DFT results

| compound | symmetry | measured | theory | mean atomic volume [Å³ per atom] |
|---|---|---|---|---|
| NbTiSe | P4/nmm, tetragonal | - | r2SCAN+rVV10 | 18.6 |
| GeSeO | P3$_1$, trigonal | - | HSE06 | 21.3 |
| chalcopyrite GaAgTe$_2$ | - | volume = 29.51 Å³/atom (diffraction) | PET-OMat-S (machine-learned potential) | 31.7 |
| In2Se3S2 | Cm | - | SevenNet-l3i5+D3(BJ) (machine-learned potential) | 26.1 |
| Sc$_3$As$_2$Se | Immm, orthorhombic | - | PET-OMat-S (machine-learned potential) | 20.6 |
| Ga$_6$P$_2$As$_3$Sb | Cm, monoclinic | - | MACE-MPA-0 (machine-learned potential) | 23.7 |
| WAlN2 | P3m1 | - | r2SCAN+D3(BJ) | 11.0 |
| Hg$_2$CdS$_3$ | Cmc2$_1$, orthorhombic | - | PET-MAD-S 1.6 (machine-learned potential) | 25.9 |